{"formula": "rhodochrosite (manganese(II) carbonate)", "sg": "R-3c", "case": "uniaxial [11-20] strain of +1%", "xc": "DFT-PBEsol", "volume [Å³/atom]": 10.0, "expt.": "unstrained MnCO3 (R-3c): volume 10.29 Å³/atom (295 K, diffraction)"}